r2SCAN run on MnP-type NiSi, uniaxially strained by +1.2% along [001] finished: calculated electronic band gap = 0.00 eV [experiment: unstrained NiSi (Pnma): band gap = 0 eV (a metal, no gap)]
rev-vdW-DF2 run on TaNbMo2S8 (No. 6), uniaxially strained by -1.2% along [010] finished: calculated electronic band gap = 0.00 eV
r2SCAN run on Ti3P2S3 (P-62m), -0.5% biaxial strain in the (0001) plane finished: calculated electronic band gap = 0.00 eV
r2SCAN+D3(BJ)-ATM run on SnGeSi2O8 (Pm) finished: calculated electronic band gap = 3.27 eV